First-principles data

At the GGA-PBEsol level, the Zr-Pd-In compound ZrPdIn5 [P4/mmm, No. 123] shows an atomic volume of 22 Å^3/atom. According to GGA-PBEsol, the Ru-Ag-Cu compound Ru2AgCu3 [Amm2, No. 38] has an atomic volume of 13 Å^3/atom. According to GGA-PBEsol, In3AlAsSb3 [Amm2, No. 38] has an atomic volume of 32 Å^3/atom. According to HSE, BaAgZn2Ga [Imm2] (at 2 GPa) has an atomic volume of 22 Å^3/atom. According to optPBE-vdW, MgScPtZn [F-43m] has an atomic volume of 17 Å^3/atom. According to DFT-LDA, Ti3TaC2 (titanium tantalum carbide) [R-3m, No. 166] has an atomic volume of 13 Å^3/atom. According to r²SCAN, LiBiOSe [P4/nmm] (-2.25% biaxial strain in the (001) plane) has an atomic volume of 17 Å^3/atom. According to HSE06+D3, InS (indium sulfide) [P63/mmc, No. 194] has an atomic volume of 27 Å^3/atom. Experimentally, InS (Pnnm) has a volume of 23.29 Å³/atom (diffraction). At the PET-OMAD-S (machine-learned potential) level, ordered In0.625Al0.375N [Cm, No. 8] shows an atomic volume of 13 Å^3/atom. According to GGA-PBEsol, RbRhTe2 (rubidium rhodium telluride) [R-3m, No. 166] has an atomic volume of 29 Å^3/atom. According to rVV10, B3 BeSe has an atomic volume of 18 Å^3/atom. According to HSE, Cs2BaSn2Te4 (cesium barium tin telluride) [C2/m, No. 12] has an atomic volume of 43 Å^3/atom.